Compound  Space group  System  experiment  Method  Volume [Å³ per atom]
2H-SiC  P63mc  +2.4% uniaxial strain along [1-100]  unstrained SiC (P63mc): volume = 10.34 Å³/atom (diffraction)  PBEsol+D3  10.6
LN-type ZnTiO<sub>3</sub>  -  under uniaxial strain of +1% in the [1-100] direction  -  PET-OMAD-S (machine-learned potential)  10.2
ZnMn<sub>2</sub>Te<sub>4</sub> (zinc manganese telluride)  #227  (110) biaxial strain, ε = +1.6%  -  GGA-PBE  27.6
LaCuPb intermetallic  #194  -  -  PET-OMat-S (machine-learned potential)  25.8